Computed values

When Na3H2At (I4/mmm) is calculated with DFT-HSE06, the computed E$_{gap}$ is 4.2 eV.

When KAsF$_4$ (C2) is calculated with GW (G₀W₀@r2SCAN), the computed minimum vertical band gap is 8.611 eV.

When TaAlO$_4$ (F$\bar{4}$3m) is calculated with DFT-r2SCAN, the low-frequency dielectric constant is 3.

When SrScAg2 (P4/mmm) is calculated with DFT-r2SCAN, the average band velocity magnitude at E$_F$ is 4.222 10⁵ m/s, the direction-averaged Drude plasma frequency is 4.553 eV, the in-plane Drude plasma frequency is 4.846 eV, the c-axis Drude plasma frequency is 3.901 eV, the product of resistivity and electron mean free path, averaged over directions is 11.09 10⁻¹⁶ Ω m² and the bulk resistivity × MFP, basal plane is 10.04 10⁻¹⁶ Ω m².

We ran DFT-HSE06 on CrB-type NiB (under +3% shear between [010] and [100]) and found that its computed E$_{gap}$ is 0.0 eV. In experiments on unstrained NiB (Cmcm), the band gap is 0 eV (metallic, no gap).

When ZnCuY$_2$As$_2$O$_2$ (P$\bar{4}$m2) (under biaxial strain of +0.8% in the (110) plane) is calculated with MACE-MPA-0 (machine-learned potential), the lowest zone-center optical phonon frequency (negative if imaginary) is 51.87 cm⁻¹.

We ran SOGGA on Si2Al (P4/mmm) and found that its bulk resistivity × MFP, basal plane is 5.505 10⁻¹⁶ Ω m² and its ρλ along the c-axis is 5.498 10⁻¹⁶ Ω m².

When HfS$_2$ (R$\bar{3}$m) (at 0.5 gigapascals) is calculated with HSE06+D3 (remark: without LO-TO splitting), the highest phonon wavenumber at q = 0 (without LO–TO splitting) is 339 cm⁻¹. As measured, HfS2 (1T, P-3m1) at ambient pressure has a highest zone-centre phonon of 340.2 cm⁻¹ (300 K, Raman scattering).

When Lu$_3$MgO (Pm$\bar{3}$m) is calculated with DFT-r2SCAN, the heat of formation is -1.2 eV/atom.

When Al$_2$ZnSc$_3$ (P4/mmm) is calculated with DFT-r2SCAN, the density of states N(E) averaged over approximately E$_F$ ± 0.2 eV is 0.501 states/eV per atom.

When Lu2Si2O7 (C2/m) (+3% biaxial strain in the (100) plane, other dimensions held) is calculated with DFT-PBEsol, the E$_{strain}$ is 21.77 meV/atom and the mean in-plane stress σ$_∥$ (positive = tensile) is 8.856 GPa.

We ran PET-OMat-S (machine-learned potential) on InNiAu$_2$ (I4/mmm) (remark: without LO-TO splitting) and found that its highest phonon wavenumber at q = 0 (without LO–TO splitting) is 159 cm⁻¹.